According to revPBE, FeNiO$_{3}$ [R32] has a cell volume per atom of 9.8 A^3/atom. At the DFT-PBE level, Li2VO3 [Cc] (no spin) shows a cell volume per atom of 8.5 A^3/atom. At the PET-OMat-S (machine-learned potential) level, ordered W$_{0.5}$Mo$_{0.5}$N [Pmma] (-1.2% (010) biaxial strain) shows a cell volume per atom of 10.0 A^3/atom. At the DFT (LDA) level, tetragonal perovskite BaO$_{3}$Ti (+3% (110) biaxial strain) shows a cell volume per atom of 12.9 A^3/atom. In experiments on unstrained BaO3Ti (P4mm), the volume is 12.86 Å³/atom (diffraction). According to optB88-vdW, GeSiSn [Cm] (+0.8% (100) biaxial strain) has a cell volume per atom of 27.1 A^3/atom. According to DFT-PBEsol, H$_{4}$Li$_{2}$Pd [I4/mmm] has a cell volume per atom of 9.2 A^3/atom. According to PBE+D3(BJ), BiSe$_{4}$V [P$\bar{6}$m2] has a cell volume per atom of 23.0 A^3/atom. At the DFT-PBEsol level, Sn2SeTe [R-3m] shows a cell volume per atom of 28.6 A^3/atom.